Simulation summary

CuInSn (space group R-3m); DFT (r2SCAN); c-axis resistivity–mean free path product 10.85 10⁻¹⁶ Ω m²
La4CS2 (space group Cmmm); DFT (r2SCAN); density of states N(E) averaged over approximately EF ± 0.2 eV 0.629 states/eV per atom
Sr2Cu2HfSe5 (strontium copper hafnium selenide) (space group C2/m); DFT (r2SCAN) (remark: doubtful: the gap is so narrow that the bands may be inverted); hole eff. mass (directional harmonic avg.) 0.473 m_e
GaS (gallium(II) sulfide) (space group Pnnm), +2% strain along [100], no Poisson relaxation; DFT (r2SCAN); minimum optical phonon frequency ω_min at the Γ point (imaginary modes negative) 68.72 cm^-1; ε∞ (isotropic average) 6.315; direction-averaged n(0) 2.513; vs observed: GaS (P63/mmc): electronic permittivity = 7.2 (in the basal plane, at 295 K, by far-infrared transmission, on a single crystal); unstrained GaS (P63/mmc): refractive index = 2.715 (at 633 nm)